DFT results

| Compound | Symmetry | Case | Functional | Remark | Result | lab value |
|---|---|---|---|---|---|---|
| chalcopyrite CdGeP2 | No. 122 | -2% biaxial strain in the (110) plane | DFT-r2SCAN | without LO-TO splitting | highest-frequency Γ mode without LO–TO splitting 398 cm-1 | - |
| BaAuIn3 | No. 107 | - | DFT-PBEsol | - | volume per atom 27.0 Å³ per atom | - |
| SiGe | No. 166 | - | GFN1-xTB (tight binding) | doubtful: the gap is so narrow that the bands may be crossed or inverted | theoretical VBM–CBM gap 0.11 eV | Si0.5Ge0.5 (alloy, amorphous): optical gap 1.45 eV (film, hydrogenated a-Si,Ge:H, about 50 at.% Ge, glow discharge, Tauc plot) |
| ZnTe | No. 186 | - | DFT (LDA) | - | theoretical direct band gap 1.015 eV | ZnTe (sphalerite, F-43m): band gap 2.2 eV |
| NiAs-type MgSe | - | - | DFT (LDA) | - | theoretical direct band gap 2.464 eV | MgSe (zinc blende, F-43m): band gap 4.05 eV (300 K) |
| InS | Pnnm | -1.2% biaxial strain in the (100) plane | DFT-r2SCAN | - | theoretical VBM–CBM gap 1.97 eV | unstrained InS (Pnnm): band gap 1.9 eV (single crystal, 300 K, optical measurements) |
| Rb3LuCl6 | No. 148 | - | DFT-PBEsol | - | elastic constant C44 5.16 GPa; isotropic Poisson ratio (VRH) 0.344; polycrystalline P-wave velocity 2.619 km s⁻¹; transverse elastic wave velocity in the polycrystal 1.277 km s⁻¹; θ_D^el 132.1 K | - |
| paramontroseite VO2 | Pnma | +3.6% shear strain between [001] and [100] | HISS | - | largest single-site spin moment (m_max) 0.874 μB; E_strained − E_unstrained 2.179 meV atom⁻¹; stress in shear 1.834 GPa | - |
| In3BPSb3 | No. 160 | - | DFT-PBEsol | - | θ_D^el 231.6 K | - |
| MgCaO2 | R-3m | - | r²SCANh | - | theoretical direct band gap 6.032 eV | - |
| TiZrGe | No. 46 | on the lattice of TiNbGe | PBEsol+DMFT | doubtful: differences from other cells or methods may come from unequal k-meshes, smearings or other settings | effective mass enhancement 1.092 | - |
| W3VC4 | No. 187 | - | DFT-r2SCAN | - | formation enthalpy -0.22 eV/atom | - |